DFT results

DFT-r2SCAN predicts that Ca2PdIn [P4/mmm] has a D(E) averaged from about 0.2 eV below to about 0.2 eV above EF of 0.440 states/eV per atom, a polarization-averaged intraband plasma energy of 5.802 eV, an ab-plane unscreened plasma frequency of 5.532 eV, a Drude plasma energy ħω_p along the c axis of 6.308 eV, a ⟨ρλ⟩ (orientational average) of 12.97 10⁻¹⁶ Ω m² and an in-plane ρλ product of 14.61 10⁻¹⁶ Ω m².

DFT-PBEsol gives OsGaIn [I4mm] a formation energy from the elements of 0.12 eV atom⁻¹.

M06-HF predicts that Li2YAlSeS3 [Pm] has a computed VBM–CBM gap of 6.81 eV.

r2SCAN+D3(BJ) gives AgAuK2S2 [C2/m, No. 12] a formation energy from the elements of -0.81 eV atom⁻¹.

GFN1-xTB (tight binding) gives GeSiSn [P-3m1, No. 164] (+1.5% biaxial strain in the (0001) plane) an average volume per atom of 26.5 Å3/atom.

DFT-r2SCAN predicts that CdGeIn2N4 [I-42m, No. 121] has a mass density of 6.826 g/cm³, an average nearest-neighbour interatomic distance of 1.992 angstrom, a unit-cell parameter a of 4.970 angstrom, a lattice constant c of 9.273 angstrom and an average Cd-site bond length (4 nearest neighbors) of 2.277 angstrom.

MS2 predicts that AgCdInS3 [Cm, No. 8] (remark: doubtful: it includes the strain energy of another functional's geometry) has a formation energy from the elements of -0.49 eV atom⁻¹.

DFT-PBEsol predicts that Ge2HfNb2Ti [I4mm, No. 107] (remark: without LO-TO splitting) has a highest-frequency Γ mode without LO–TO splitting of 302 cm⁻¹.

DFT-PBEsol predicts that Ba7O8Sr [P-6m2, No. 187] has a polycrystalline longitudinal elastic wave velocity vl of 4.354 km s⁻¹, a speed of sound (shear waves, polycrystal) of 2.225 km s⁻¹ and a Debye temperature ΘD from the average sound velocity of 275.9 K.

DFT-r2SCAN gives Cu4S6SiSn [Cm, No. 8] a lowest ω_opt(Γ) (< 0 if imaginary) of 61.49 cm⁻¹.

DFT-PBEsol gives InSbSe2 [P4/mmm] a Voigt–Reuss–Hill shear modulus of 18.36 GPa, an E_Hill of 50.10 GPa, a single-crystal elastic constant C11 of 81.49 GPa, a single-crystal elastic constant C12 of 63.66 GPa, a single-crystal elastic constant C13 of 33.60 GPa and a single-crystal elastic constant C33 of 129.0 GPa.

DFT-PBEsol gives Al5Ga3 [Cmmm, No. 65] a D(E) averaged from about 0.2 eV below to about 0.2 eV above EF of 0.406 states/eV per atom.

optPBE-vdW gives Ag2GeHgS3Te [Cm, No. 8] (+3% biaxial strain in the (001) plane, other dimensions held) a strain energy per atom of 10.80 meV per atom and a mean in-plane stress σ∥ (positive = tensile) of 2.207 GPa.

DFT-HSE06 predicts that NiCu2 [P-3m1] has a D(E) averaged from about 0.4 eV below to about 0.4 eV above EF of 0.389 states/eV per atom.

DFT-r2SCAN gives MnFe2 [Cmcm] (-1.2% biaxial strain in the (100) plane) a longest Mn–X distance (X = first-shell neighbor) of 2.467 angstrom and a (100) out-of-plane strain of 0.892 %.

DFT-r2SCAN gives Ca2PbSe3SrTe [Pm, No. 6] a largest normal-mode wavenumber at the simulation cell's Brillouin-zone center of 219.5 cm⁻¹ and a mixing energy relative to SrCa2PbTe4 and SrCa2PbSe4 in the P2/m structure of 23.68 meV per atom.

AM05+U predicts that CdS3Zn2 [I-4m2, No. 119] has a computed VBM–CBM gap of 1.80 eV.

DFT-r2SCAN gives AlMg2NaS4 [I-42m, No. 121] a unit-cell parameter a of 5.980 angstrom, a lattice constant c of 10.15 angstrom, a mass density of 2.076 g/cm³, an average nearest-neighbour interatomic distance of 2.364 angstrom, a shortest center-to-vertex distance in the Mg coordination polyhedron of 2.467 angstrom and a longest Mg–X distance (X = first-shell neighbor) of 2.467 angstrom.

DFT-r2SCAN gives Ag3Al3Ti2 [Pm, No. 6] a mass density of 6.320 g/cm³, a unit-cell parameter a of 5.633 angstrom, a b lattice parameter of 4.351 angstrom, a lattice constant c of 5.710 angstrom and a β (conventional cell) of 110.1 deg.

DFT-PBEsol gives CuHf3N4 [Pm-3m] a mass density of 12.33 g/cm³, an average nearest-neighbour interatomic distance of 2.226 angstrom, a unit-cell parameter a of 4.452 angstrom and an average Cu-site bond length (6 nearest neighbors) of 2.226 angstrom.

DFT-HSE06 predicts that GaNZr2 [R-3m, No. 166] has a bulk elastic modulus of 153 GPa.

PET-OMAD-S+D3(BJ) (machine-learned potential) predicts that HgI [I4/mmm, No. 139] (remark: without LO-TO splitting) has a highest-frequency Γ mode without LO–TO splitting of 205 cm⁻¹. As measured, it has a highest zone-centre phonon of 194 cm⁻¹ (Raman and infrared spectroscopy).

r2SCAN-L predicts that C2InNb4O [P-6m2, No. 187] has an average volume per atom of 13.8 Å3/atom.

PET-OMat-S (machine-learned potential) gives TaCoIr2 [I-4m2] an average volume per atom of 14.3 Å3/atom.